DFT results

Within PBEsol, Co2NiAl5 (R-3m) is found to have a volume of 13.5 Å³/atom. RbPbBi (P63mc) (+3% biaxial strain in the (11-20) plane) was studied in PBEsol, where its volume equals 43.0 Å³/atom. Within HSE06, Cs6AgAuO2 (P-6m2) is found to have a volume of 42.4 Å³/atom. Experimentally, TiSe2 (P-3m1) has a volume of 21.60 Å³/atom (diffraction). TiSe2 (P42/mnm) was studied in r2SCAN, where its volume equals 22.7 Å³/atom.